| Crystal | Symmetry | Case | Theory | Remark | Result | observed |
|---|---|---|---|---|---|---|
| L12 Ag$_{3}$In | - | - | LAK | - | average v$_{F}$ 12.23 10⁵ m/s | - |
| Ti$_{2}$CrPt | Fm$\bar{3}$m | same cell size and shape as Ti$_{2}$MoPt | LDA (VWN) | - | average v$_{F}$ 2.693 10⁵ m/s; maximum site-projected spin moment 0.000 μ_B | - |
| PtCdSeTe | P4/mmm | - | r2SCAN+SOC | doubtful | average v$_{F}$ 9.377 10⁵ m/s | - |
| MoSiC$_{2}$ | P3m1 | (0001) biaxial strain, ε = +0.8% | DFT (PBE) | - | average v$_{F}$ 3.514 10⁵ m/s; E$_{strained}$ − E$_{unstrained}$ 2.057 meV atom⁻¹; avg. in-plane stress (+ = tension) 3.394 GPa | - |
| MgHgSe2 | R-3m | - | DFT (PBEsol) | - | average v$_{F}$ 3.538 10⁵ m/s | - |
| B2 IrAl | Pm$\bar{3}$m | - | r2SCAN meta-GGA | - | average v$_{F}$ 5.043 10⁵ m/s; melting temperature 2618 K | melting point 2393 K (phase-diagram study by thermal analysis) |
| LaZrBr$_{2}$ | R3m | (0001) biaxial strain, ε = -0.5% | PBE+D3(BJ) | - | average v$_{F}$ 1.018 10⁵ m/s; E$_{strained}$ − E$_{unstrained}$ 0.294 meV atom⁻¹; avg. in-plane stress (+ = tension) -0.374 GPa | - |
| InBSbAs | R3m | - | vdW-DF-C09 | doubtful | average v$_{F}$ 11.45 10⁵ m/s | - |
| fluorite-type PtSn$_{2}$ | - | - | DFT (PBE) | doubtful | average v$_{F}$ 8.875 10⁵ m/s | - |
| manganese telluride | P6$_{3}$/mmc | (11$\bar{2}$0) biaxial strain, ε = +0.5% | DFT-LDA | - | average v$_{F}$ 3.240 10⁵ m/s; maximum site-projected spin moment 4.198 μ_B; E$_{strained}$ − E$_{unstrained}$ 0.202 meV atom⁻¹; avg. in-plane stress (+ = tension) 0.472 GPa | MnTe (P63/mmc): ordered moment 4.62 μB (for Mn, at 2 K, by neutron diffraction, on a single crystal) |
| AgInSn | Cm | (010) biaxial strain, ε = +2% | DFT (PBE) | doubtful | average v$_{F}$ 9.747 10⁵ m/s; E$_{strained}$ − E$_{unstrained}$ 2.665 meV atom⁻¹ | - |
| B2 MnPd | - | - | DFT (PBEsol) | not the ground state; doubtful | average v$_{F}$ 4.860 10⁵ m/s | - |